Within rMS-RPBEl, Na4AuIBrCl (P2/m) is found to have an effective mass of electrons of 0.38 m_0. trigonal BaSi2 (under an applied pressure of 2 GPa) was studied in HSE, where its cell volume per atom equals 24.4 Å^3/atom. When BaSi2 (P-3m1) at ambient pressure is measured, the volume is 25.20 Å³/atom (diffraction). Within r²SCAN, Mg2BeHgS4 (R3m) is found to have an effective mass of electrons of 0.32 m_0. LiVO2 (P63/mmc) (at the lattice parameters of LiNbO2) was studied in LDA+U, where its theoretical bandgap energy equals 0.25 eV. Within optB88-vdW, AuCuInGaSe4 (I-4) is found to have a cell volume per atom of 25.7 Å^3/atom. Within PET-OMat-S (machine-learned potential), ordered SrSe0.75S0.25 (Pm-3m) is found to have an average lattice thermal conductivity at 300 K of 6.640 W/m-K and an average lattice thermal conductivity of the isotopically pure crystal at 300 K of 6.733 W/m-K. HgIn2Te2Se2 (P2) was studied in HSE, where its theoretical bandgap energy equals 1.17 eV. Within MACE-MPA-0 (machine-learned potential), Eu2PdCuP2 (P-6m2) (remark: without LO-TO splitting) is found to have a highest-frequency Γ mode without LO–TO splitting of 289 cm^-1. Within revTPSS, ScMnNiRh (Pmmm) is found to have a net magnetic moment μ of 1.14 μB per atom. LaNiGe2Sn (I4mm) (at the lattice parameters of LaPtGe2Sn) was studied in PET-OMat-S (machine-learned potential), where its softest optical mode frequency at q = 0 (negative if unstable) equals 65.50 cm^-1. hexagonal C40 TiSi2 was studied in PET-MAD-S 1.6 (machine-learned potential), where its softest optical mode frequency at q = 0 (negative if unstable) equals 148.3 cm^-1. Within r²SCAN, Be2Zn3S3Te2 (R3m) is found to have a heat of formation of -0.74 eV/atom. Within DD-RSH-CAM, Pb2O3 (P21/c) ([100] axis strained uniaxially by +2%) is found to have a theoretical bandgap energy of 2.36 eV. Within TPSS, ReTe2 (P-6m2) is found to have a density of electronic states g(E) within roughly 0.2 eV on either side of the Fermi level of 0.753 states/eV per atom. Within r²SCAN+SOC, MgZrCu4 (F-43m) is found to have a heat of formation of -0.16 eV/atom. Within r²SCAN, CaCo2SiGa (I4mm) is found to have a softest optical mode frequency at q = 0 (negative if unstable) of 164.4 cm^-1.